Computed values

compound  space group  system  method  remark  calculated band gap [eV]  expt.
α-cristobalite SiO2  P43212  (100) surface, 7.5 Å film  HSE06@PBE  -  7.61  bulk SiO2 (phase not stated): band gap = 9.0 eV (300 K)
Sn3S4Se2  C2/m  sheet, 2 layers  PBE+D3(BJ)  -  0.88  -
caesium oxide (11-20) surface  R-3m, no. 166  6.4 Å thick film  HSE06@PBE  -  1.86  bulk Cs2O (R-3m): band gap = 2.0 eV (approximate)
ZnMgNF (11-20) surface  P-6m2, no. 187  7.0 Å thick film  PW91  -  1.38  -
SnInAgCu  P3m1, no. 156  -  DFT-PBEsol  -  0.00  -
aluminum nitride  F-43m, no. 216  -  DFT-PBE  -  3.32  band gap = 5.4 eV (zincblende, 298 K)
FeAsCl (010) surface  Pmn2₁, no. 31  22.9 Å thick film  DFT-r2SCAN  doubtful  0.43  -
sodium iodide (110) surface  Fm-3m, no. 225  4.5 Å thick film  DFT-HSE06  -  4.43  bulk NaI (Fm-3m): band gap = 5.9 eV (300 K, Tl-activated scintillator)
SnSi2  Imma  -  DFT-r2SCAN  -  0.00  -
TiHfPb₂O₆  P4/mmm, no. 123  -  r2SCAN+rVV10  -  2.75  -
Fe3Ni2  C2/m  (110) surface, 3.7 Å film  DFT-PBE  -  0.00  -
ordered Si₀.₅Ge₀.₅ (001) surface  C2/m, no. 12  slab thickness 13.4 Å, H-passivated  HSE06@PBE  -  1.61  Si0.5Ge0.5 (alloy, amorphous): optical gap = 1.45 eV (film, hydrogenated a-Si,Ge:H, about 50 at.% Ge, glow discharge, Tauc plot)
ordered Ga₀.₈Al₀.₂As (010) surface  Cm, no. 8  8.0 Å thick film  DFT (LDA)  -  0.93  Ga0.8Al0.2As (alloy, F-43m): band gap = 1.76 eV (film, low temperature, -400 mV bias, photocurrent onset)
ordered Mg₀.₅Zn₀.₅O (110) surface  P4/mmm, no. 123  8.5 Å thick film  DFT (LDA)  -  1.28  Mg0.5Zn0.5O (alloy, P63mc): band gap = 4.5 eV (film)
InAl₂As₃  Cmc2₁, no. 36  -  DFT (LDA)  -  1.01  -
Zr4PtPd3Si2Ge2  Pm  -  DFT-HSE06  -  0.00  -
AlGaO₃ (0001) surface  R-3, no. 148  8.9 Å thick film  DFT-PBE  -  3.45  AlGaO3 (alloy, R-3c): band gap = 6.45 eV (film, XPS energy-loss onset)
rock-salt PbSe  Fm-3m  -  DFT-HSE06  -  0.89  band gap = 0.27 eV (cubic, 300 K)
Ag2In  R3m  (11-20) surface, 9.1 Å film  revPBE+D3(BJ)  -  0.00  -
SnGeSeTe (11-20) surface  R3m, no. 160  6.4 Å thick film  DFT-HSE06  -  0.95  -
aluminum antimonide (110) surface  -  11.0 Å thick film  DFT-PBE  -  0.58  bulk AlSb (F-43m): band gap = 1.6 eV
beta-Si3N4  P63/m  (0001) surface, 4.4 Å film  DFT-PBEsol  -  1.28  bulk Si3N4 (amorphous): band gap = 5.0 eV (298 K)
ordered Ge₀.₅Si₀.₅O₂ (001) surface  C2, no. 5  19.0 Å thick film  HSE06@PBE  -  5.06  -
AgNaF₂  P4/mmm, no. 123  -  DFT-r2SCAN  -  0.88  -
AuNiMn₂ (110) surface  P4/mmm, no. 123  8.3 Å thick film  DFT-PBEsol  -  0.00  -
Sn2Si2SSe7  P1  -  GW (G₀W₀@PBE)  -  2.74  -
MgCd2Zn3O6  P31m  (10-10) surface, 5.1 Å film  DFT-PBE  -  1.42  -
YZnSiN3  Cc  -  DFT-PBEsol  -  2.17  -
Sn₃SSeTe (11-20) surface  P3m1, no. 156  8.5 Å thick film  DFT-HSE06  -  1.26  -
AlGa₂PAs₂ (100) surface  I-4m2, no. 119  5.9 Å thick film  DFT-PBEsol  -  0.18  -
SnZrHf₂O₈  I-42m, no. 121  -  DFT-HSE06  -  5.36  -
m-zirconium dioxide (010) surface  -  10.4 Å thick film  HSE06@PBE  -  3.47  bulk ZrO2 (monoclinic, P21/c): band gap = 5.83 eV (direct)